First-principles data

With PET-MAD-S 1.6 (machine-learned potential), we obtain for Sr4Sc2C (I4_1/amd, tetragonal) (under 3 GPa pressure) a volume of 31.5 Å³ per atom. With r2SCAN, we obtain for Zr2Au4Zn3 (C2/m, monoclinic) a volume of 17.5 Å³ per atom. With SCAN0, we obtain for barium magnesium tetrafluoride (BaMgF4) (Cmcm, orthorhombic) (+3% uniaxial deformation along [010]) a calculated smallest direct gap of 10.29 eV. In the lab, unstrained BaMgF4 (Cmc21) shows an optical gap of 9.5 eV (absorption onset from transmission and excitation spectra). Calculations on RuCo2Ni2Si10 (R3m, rhombohedral) (biaxially strained by -3.6% in the (0001) plane) with r2SCAN yield a lattice constant a of 3.638 Å, a lattice constant c of 49.42 Å, a density of 5.426 g/cm³, a mean distance to the nearest neighbour of 2.272 Å, a shortest distance from Ni to its first shell of neighbours of 2.256 Å and a longest distance from Ni to its first shell of neighbours of 2.412 Å. Calculations on CdZnSeTe (R3m) (on the lattice of MgZnSeTe) with PET-MAD-S 1.6 (machine-learned potential) yield a lowest optical phonon at the zone centre (negative if imaginary) of 36.69 cm⁻¹. With TM, we obtain for Y2Mn3CoPb4 (P-4m2, tetragonal) (remark: not the ground state; doubtful) a calculated band gap of 0.00 eV. With SevenNet-l3i5 (machine-learned potential), we obtain for strontium tin oxide (SrSnO3) (Imma, orthorhombic) (biaxially strained by +2% in the (100) plane) a volume of 14.2 Å³ per atom. Experiment gives unstrained SrSnO3 (Pnma) a volume of 13.07 Å³/atom (diffraction). With HSE06, we obtain for BaSeP2O8 (C2/m, monoclinic) (biaxially strained by -4.5% in the (001) plane) a longest distance from P to its first shell of neighbours of 1.540 Å and a strain normal to the (001) plane of 3.070 %. Calculations on KTlAu2I4 (I222, orthorhombic) with HSE06 yield an electron effective mass of 0.80 electron masses. With SOGGA, we obtain for potassium hexafluoroosmate(V) (KOsF6) (R-3, rhombohedral) a magnetic moment of 0.38 μB per atom. With PET-OMat-S (machine-learned potential), we obtain for Ti3NiTe6 (R-3) a shear modulus (Hill average) of 30.79 GPa, a Young's modulus (Hill average) of 77.16 GPa, an elastic constant C11 of 92.87 GPa, an elastic constant C12 of 33.00 GPa, an elastic constant C13 of 35.33 GPa and an elastic constant C33 of 76.96 GPa. Calculations on TaMnIrNi (Pmmm, orthorhombic) with r2SCAN (remark: doubtful) yield an orbital moment of the most magnetic element of 0.020 μB. Calculations on V5Pd (C2/m, monoclinic) (biaxially strained by -1.5% in the (001) plane) with optPBE-vdW yield a density of states within about 0.2 eV of the Fermi level of 0.932 states/eV per atom. Calculations on ordered Cd0.75Hg0.25Se (Pm, monoclinic) (biaxially strained by -1.2% in the (100) plane) with PBEsol yield an energy relative to the unstrained cell of 2.327 meV/atom and a mean in-plane stress, positive in tension of -1.028 GPa. Calculations on ordered Cd0.375Hg0.125Zn0.5Se (R3m, rhombohedral) with WC yield a calculated smallest direct gap of 0.255 eV. Calculations on orthorhombic lead zirconium oxide with optPBE-vdW (remark: doubtful) yield a hole mass (harmonic mean over directions) of 0.728 m_e. With r2SCAN, we obtain for Pd2AuCuSn4 (P-3m1, trigonal) a formation energy of -0.29 eV per atom. Calculations on ordered Ga0.5Al0.5Se0.875S0.125 (P3m1, trigonal) with PET-MAD-S 1.6+D3(BJ) (machine-learned potential) yield a volume of 24.2 Å³ per atom. Calculations on zinc-blende cadmium(II) selenide with LDA yield an electron effective mass of 0.04 electron masses. As measured, CdSe (F-43m) has an electron mass of 0.119 m_e (film, doped, 10.5 nm, 4.2 K, cyclotron resonance). With r2SCAN, we obtain for AuAgSn4 (C2/m, monoclinic) a shortest distance from Au to another atom of 2.751 Å. With TASK, we obtain for ordered In0.2Al0.8P0.2Sb0.8 (I-4, tetragonal) a hole mass (harmonic mean over directions) of 0.271 m_e. Calculations on Sc4SiSe2S (Pmmm, orthorhombic) with PBEsol yield a volume of 19.0 Å³ per atom. Calculations on CsK2InBr4 (I4/mmm, tetragonal) (under 2 GPa pressure) with r2SCAN yield a volume of 36.0 Å³ per atom. With PBEsol, we obtain for Ba2MgP2 (Cmc21) a formation energy of -1.02 eV per atom. With HSE06, we obtain for brownmillerite barium indium oxide (biaxially strained by +0.5% in the (001) plane) a calculated band gap of 2.16 eV. In experiments on Ba2In2O5 (Ima2), the optical gap is 2.94 eV (at an unstated temperature, by diffuse reflectance spectroscopy, on a polycrystal). Calculations on C3H12AlN (R3m, rhombohedral) (under 3 GPa pressure) with HSE06+D3 yield a volume of 7.8 Å³ per atom. Calculations on YNiAl4Sn2 (R-3m, rhombohedral) (with the lattice vectors of YNiAl4Ge2) with r2SCAN+rVV10 yield a calculated band gap of 0.00 eV. With PBEsol+SOC, we obtain for MnCo2Al3 (P4/mmm, tetragonal) a magnetic moment of 0.30 μB per atom. Calculations on Ru3GaC (Pm-3m, cubic) with SOGGA yield a formation energy of 0.04 eV per atom. With MACE-MPA-0 (machine-learned potential), we obtain for CoNi2 (Cmcm, orthorhombic) a volume of 11.0 Å³ per atom. Calculations on Ca2Co2N3 (C2/m, monoclinic) with HSE06 (remark: doubtful: a missing or small moment may come from starting with too little spin, or none) yield a largest spin moment on one atom of 0.006 μB. With PBEsol, we obtain for cadmium monoxide (CdO) (P6_3mc, hexagonal) (under 16 GPa pressure) a volume of 13.4 Å³ per atom. In experiments on CdO (Fm-3m) at ambient pressure, the volume is 12.94 Å³/atom (diffraction).